Calculated properties

Ni7Ta in C2/m, no. 12
functional: WC
remark: doubtful: it includes the strain energy of another functional's geometry
formation energy: -0.2 eV/atom

PdFeS2 in P-6m2, no. 187, under an applied pressure of 16 GPa
functional: DFT (PBEsol)
calculated E_gap: 0.0 eV

LiPd2Sc in Fm-3m, no. 225
functional: AM05
DOS near E_F (about ±0.2 eV): 0.499 states/eV per atom
mean carrier speed at the Fermi energy: 5.252 10⁵ m/s

SbAs in Pmma, no. 51, Pmma configuration, 33% heteroatomic pairs
functional: PET-OMAD-S (machine-learned potential)
remark: doubtful: it includes the strain energy of another functional's geometry
total energy with respect to the Imm2-ordered phase: 69.61 meV/atom

In2NiAg3Au2 in Amm2, no. 38
functional: MACE-MPA-0 (machine-learned potential)
mean atomic volume: 18 Å³ per atom

Pt2ZrSe6 in C2/m, no. 12, -1.2% (001) biaxial strain
functional: HSE06+D3
mean atomic volume: 23 Å³ per atom

FeGaSi2 in Cmcm
functional: SevenNet-0 (machine-learned potential)
incompressibility: 155 GPa

Mo2CrRuN4 in P-3m1
functional: MACE-MPA-0 (machine-learned potential)
remark: doubtful: the cell is unstable against strain in DFT
elastic constant C44: 123.4 GPa
ν (Hill average): 0.312
isotropic aggregate V_P: 7.761 km s⁻¹
v_t (polycrystal): 4.057 km s⁻¹
Debye temperature derived from elastic moduli: 636.9 K

Sn3Hf2S2Se8 in P3m1, no. 156
functional: r2SCAN+D3(BJ)
electron effective mass: 0.54 m₀

ThSi2-type YSi2 in I41/amd, +3.6% biaxial strain in the (001) plane
functional: DFT-LDA
calculated E_gap: 0.0 eV
expt.: unstrained YSi2 (phase not stated): band gap 0 eV (metallic, no gap)

MoWAs2Br2 in P3m1, no. 156, -1% (0001) biaxial strain
functional: vdW-DF
electron effective mass: 0.49 m₀

Al4Cu3Ru in P4/mmm, no. 123
functional: MACE-MPA-0 (machine-learned potential)
Voigt–Reuss–Hill shear modulus: 61.07 GPa
modulus of elasticity (Hill average): 160.0 GPa
elastic constant C11: 201.3 GPa
elastic constant C12: 110.4 GPa
elastic constant C13: 112.7 GPa
elastic constant C33: 191.8 GPa

AlNiPdHf in P63mc, no. 186
functional: optPBE-vdW
mean atomic volume: 16 Å³ per atom

Mg3ZnSe2Te2 in Pmm2
functional: HSE06 hybrid DFT
calculated direct gap E_g,dir: 2.475 eV

B4N3P in Amm2, no. 38
functional: vdW-DF2
incompressibility: 250 GPa

Rh4CoEuP2 in Immm, no. 71
functional: DFT (PBEsol)
net magnetic moment μ: 0.8 μB/atom

AuCsBr2 in P4/nmm, no. 129
functional: PET-OMAD-S (machine-learned potential)
remark: without LO-TO splitting
top zone-centre optical mode: 170 cm⁻¹

RhCoRu6Sc8 in Cmmm, no. 65, uniaxial strain ε = +4.5% along [010]
functional: MS1
DOS near E_F (about ±0.4 eV): 0.672 states/eV per atom

BaSr2MgTe4 in P2/m
functional: WC
formation energy: -1.5 eV/atom

C15H10O2 in P-1, at 0.5 GPa
functional: DFT-LDA
calculated E_gap: 1.5 eV

low-temperature orthorhombic CuLa2O4, -3% (001) biaxial strain
functional: SevenNet-l3i5 (machine-learned potential)
elastic strain energy: 14.14 meV/atom
average in-plane stress (tensile positive): -5.473 GPa

SeO2 in Pmc21, no. 26, -2% (010) biaxial strain
functional: rev-vdW-DF2
remark: doubtful: it relaxed to a cell whose proportions differ from the given one's by over 8%
hole conductivity effective mass (directional harmonic mean): 2.880 m₀
median optical transition energy: 6.272 eV
elastic strain energy: 2.952 meV/atom
average in-plane stress (tensile positive): -1.476 GPa

corundum-type In2S3
functional: BEEF-vdW
calculated E_gap: 0.6 eV
expt.: In2S3 (beta, tetragonal, I41/amd): band gap 2.0 eV (single crystal, optical absorption)

CuK4RbAs2 in R-3m, no. 166
functional: PET-MAD-S 1.6 (machine-learned potential)
mean atomic volume: 31 Å³ per atom